| compound | space group | case | theory | remark | theoretical minimum direct energy gap [eV] | measured |
|---|---|---|---|---|---|---|
| MoWSe2Te2 | No. 156 | uniaxial [1-100] strain of -1.6% | GW (G0W0@PBE) | doubtful | 1.738 | - |
| HgCd2SeTe2 | No. 156 | - | HSE06 | - | 0.582 | - |
| AgCu2Br3 | Cmcm | - | AM05 | doubtful: it relaxed to a cell whose proportions differ from the given one's by over 8% | 1.346 | - |
| Cs2BrI | P4/mmm | - | r2SCAN | - | 4.569 | - |
| CaPbSn2O6 | Pmm2 | at 2.5 GPa | HSE06@PBE | - | 3.729 | - |
| ZnMgO2 | No. 31 | - | HSE06@PBE | - | 3.415 | ZnMgO2 (alloy, P63mc): band gap = 4.5 eV (film) |
| Ge2HfTiO6 | No. 38 | - | PW91 | - | 2.578 | - |
| AlB3N4 | No. 25 | - | LDA | - | 2.747 | - |
| PbP | - | sheet | PBEsol | - | 0.653 | - |
| tetragonal ZrOS | No. 129 | - | GW (G0W0@PBE) | - | 1.796 | - |
| La2O3 | No. 191 | - | r2SCAN+rVV10 | - | 2.350 | La2O3 (C-form, Ia-3): optical gap = 5.6 eV (film, onset of strong absorption, UV absorption edge) |
| As2S3 | - | sheet | HSE06@PBE | - | 1.720 | - |